Calculations on the (100) surface of Mg2V3O8 (C2/m) (4.9 Å film) with HISS (remark: doubtful: this k-mesh is coarse for a metal) yield a conduction band minimum below the vacuum level of 1.80 eV.
With PBEsol, we obtain for the (101̄0) surface of HfPtGe (hafnium platinum germanide) (P6̄2m) (film thickness 11.6 Å) a surface energy per unit area of 2.34 J m-2.
With HSE06, we obtain for P_O (next to 1 Te) in γ-tellurium(IV) oxide (1/16 substitution) a theoretical largest gap near EF of 1.653 eV, a theoretical E_LUMO − E_HOMO of 1.653 eV, a total magnetic moment per cell of 1 μB and a largest local spin magnetic moment μ_spin of 0.540 μB. As measured, undoped TeO2 (P41212) has an optical gap of 3.5 eV.
With r2SCAN, we obtain for Ba4Ag8SnBiAs6 (I-42m) an average volume per atom of 24.5 Å3/atom.
Calculations on a sheet of SnSSe (C2/c) (3 layers) with r2SCAN+rVV10 yield a hole effective mass (harmonic mean over directions) of 0.730 m₀.
With r2SCAN, we obtain for pseudobrookite-type ferrous dititanate(001) (film thickness 15.0 Å) a largest local spin magnetic moment μ_spin of 3.557 μB.
Calculations on the (010) surface of ScTiGe₄ (scandium titanium germanide) (Amm2) (film thickness 5.6 Å) with r2SCAN yield a DOS within ~0.2 eV of EF of 0.692 states/eV per atom.
With DD-r2SCANH, we obtain for Ga₄P₂AsSb (P222₁) a theoretical largest gap near EF of 1.321 eV and a theoretical E_LUMO − E_HOMO of 1.321 eV.
Calculations on Pd_Co in Mn₂CoB₂ (manganese cobalt boride) (Cmmm) (1/6 substitution) with r2SCAN yield a unit-cell edge length a of 2.945 angstrom, a cell parameter along the b axis of 10.65 angstrom, a c of 2.994 angstrom, an average distance from the dopant site to its 2 nearest neighbors of 2.211 angstrom and a relative change in mean atomic volume of 2.312 %.
With r2SCAN, we obtain for V_N⁰ in Ca₃N (calcium nitride) (P6₃/mcm) (24-atom simulation cell, Ca-rich chemical potentials) an E_f of 0.15 eV.
With r2SCAN, we obtain for C15 ZrFe2 (Fd-3m) a DOS within ~0.4 eV of EF of 0.586 states/eV per atom, a near-EF spin polarization of 1.13 % and a largest local spin magnetic moment μ_spin of 2.430 μB. When ZrFe2 (Fd-3m) is measured, the ordered moment is 2.11 μB (for Fe, leaving out a diffuse negative magnetisation, at 4.2 K, by polarised neutron diffraction, on a single crystal).
Calculations on Liᵢ⁰ in In₃Ga₅P₈ (indium gallium phosphide) (Amm2) (32-atom simulation cell, with respect to the elemental phases) with MACE-MPA-0 (machine-learned potential) yield an E_f of -0.07 eV.
Calculations on SrCuO2 (Cmcm) with SG4 yield a DOS within ~0.4 eV of EF of 0.178 states/eV per atom.
With HSE06, we obtain for As_Ni in BaNiO₃ (barium nickel trioxide) (P6₃mc) (1/6 substitution) a theoretical largest gap near EF of 1.369 eV, a theoretical E_LUMO − E_HOMO of 1.150 eV, a total magnetic moment per cell of 1 μB and a largest local spin magnetic moment μ_spin of 0.799 μB.
Calculations on intermetallic Mn₃Co₄Ga(100) (I4/mmm) (film thickness 4.0 Å) with PBEsol yield a theoretical band gap of 0.00 eV.
With r2SCAN+SOC, we obtain for the (010) surface of Y₅ZrN₆ (yttrium zirconium nitride) (C2/m) (film thickness 15.3 Å) a DOS within ~0.2 eV of EF of 0.229 states/eV per atom.
With optB88-vdW, we obtain for Zn_Cu in L10 AuCu (1/16 substitution) a DOS within ~0.4 eV of EF of 0.289 states/eV per atom.
With PBEsol, we obtain for Ti₃Nb₃Ge₂Si(101̄0) (P6̄2m) (film thickness 5.9 Å) a work function φ of 4.01 eV.
Calculations on V_Hf⁰ in HfPdGe (hafnium palladium germanide) (P6₃mc) (36 atoms per supercell) with TM yield a DOS within ~0.4 eV of EF of 0.392 states/eV per atom.
With r2SCAN, we obtain for Cu_Ag in intermetallic AgGa₂Al₅ (C2/m) (1/4 substitution) a DOS within ~0.4 eV of EF of 0.318 states/eV per atom.
Calculations on Bi_Se (site 1 of 3) in Ag₂MnSbSe₄ (Pmn2₁) (6.25% Bi doping) with r2SCAN yield a DOS within ~0.4 eV of EF of 0.245 states/eV per atom, a near-EF spin polarization of 49.84 %, a total magnetic moment per cell of 16.15 μB and a largest local spin magnetic moment μ_spin of 4.145 μB.
Calculations on V_Mg⁰ (3-fold site) in RbMg₄Sb₃ (rubidium magnesium antimonide) (R3̄m) (32-atom simulation cell, with respect to the elemental phases) with MACE-MPA-0+D3(BJ) (machine-learned potential) yield an E_f of 2.16 eV.
With HSE06, we obtain for Ta substituting for Np in NpP (Fm-3m) (1 in 16) a DOS within ~0.4 eV of EF of 0.383 states/eV per atom, a near-EF spin polarization of 48.51 %, a total magnetic moment per cell of 56.09 μB and a largest local spin magnetic moment μ_spin of 3.399 μB.
With PBEsol, we obtain for Mg3CdTi4N8 (P1) a hole effective mass (harmonic mean over directions) of 0.929 m₀.